intermetallic HfAu (P4/nmm) by vdW-DF-cx => unit cell dimension a 3.465 Å, c lattice constant 6.283 Å [experimental value: a = 3.46 Å (TiCu type (B11))]
ilmenite NiTiO3 (R-3) by PBE+U => unit cell dimension a 5.087 Å, c lattice constant 14.028 Å [experimental value: a = 5.032, c = 13.792 Å (diffraction)]
smithsonite (zinc carbonate) (R-3c) by LAK => unit cell dimension a 4.677 Å, c lattice constant 15.102 Å [experimental value: a = 4.653, c = 15.025 Å (calcite type (smithsonite), 299 K, X-ray diffraction)]
Bi7O5F11 (C2) by PBE+D3 => unit cell dimension a 13.533 Å, lattice constant b 5.584 Å, c lattice constant 9.245 Å, interaxial angle β 95.90 deg [experimental value: a = 13.524, b = 5.529, c = 9.189 Å (293 K, powder X-ray diffraction, on the paper's own axes)]
intermetallic LaNi (Cmcm) by BLYP => unit cell dimension a 3.934 Å, lattice constant b 11.216 Å, c lattice constant 4.440 Å [experimental value: a = 3.907, b = 10.81, c = 4.396 Å (on the paper's own axes)]
CdCl2-type nickel(II) chloride by r²SCAN0 => unit cell dimension a 3.485 Å, c lattice constant 18.099 Å [experimental value: a = 3.483, c = 17.4 Å (diffraction)]
chromium germanium carbide MAX phase by HSE06+D3 => unit cell dimension a 2.990 Å, c lattice constant 12.258 Å [experimental value: a = 2.95, c = 12.08 Å (MAX phase)]
CsCl-type cesium bromide by revPBE => unit cell dimension a 4.538 Å [experimental value: a = 4.286 Å (CsCl type, 298 K)]
orthorhombic LuFeO3 by PBE0 => unit cell dimension a 5.543 Å, lattice constant b 7.584 Å, c lattice constant 5.209 Å [experimental value: a = 5.215, b = 5.554, c = 7.564 Å (orthorhombic perovskite, Pbnm setting, powder XRD, on the paper's own axes)]
KV2O4(IO3)3 (Ima2) by GGA-PBE => unit cell dimension a 13.893 Å, lattice constant b 10.637 Å, c lattice constant 8.249 Å [experimental value: a = 14.136, b = 10.201, c = 8.064 Å (293 K, diffraction, on the paper's own axes)]
rutile germania (P4_2/mnm) by vdW-DF-cx => unit cell dimension a 4.428 Å, c lattice constant 2.889 Å [experimental value: a = 4.396 Å (298 K, X-ray powder diffraction)]
CdI2-type MgI2 (P-3m1) by GGA-PBE => unit cell dimension a 4.207 Å, c lattice constant 7.856 Å [experimental value: a = 4.14 Å (CdI2 type)]
ZnCr2O4 (Fd-3m) by vdW-DF-cx => unit cell dimension a 8.293 Å [experimental value: a = 8.328 Å (cubic spinel, 300 K, synchrotron X-ray powder diffraction)]
Heusler Cu2MnIn by HSE06+D3 => unit cell dimension a 6.146 Å [experimental value: a = 6.206 Å (L21, 298 K)]
intermetallic YGa (Cmcm) by vdW-DF-cx => unit cell dimension a 4.286 Å, lattice constant b 10.797 Å, c lattice constant 4.026 Å [experimental value: a = 4.302, b = 10.86, c = 4.073 Å (diffraction, on the paper's own axes)]
BiCdO2Cl (P21/m) by BEEF-vdW => unit cell dimension a 6.448 Å, lattice constant b 4.284 Å, c lattice constant 7.683 Å, interaxial angle β 96.14 deg [experimental value: a = 7.588, b = 4.14, c = 6.059 Å (293 K, powder X-ray diffraction, on the paper's own axes)]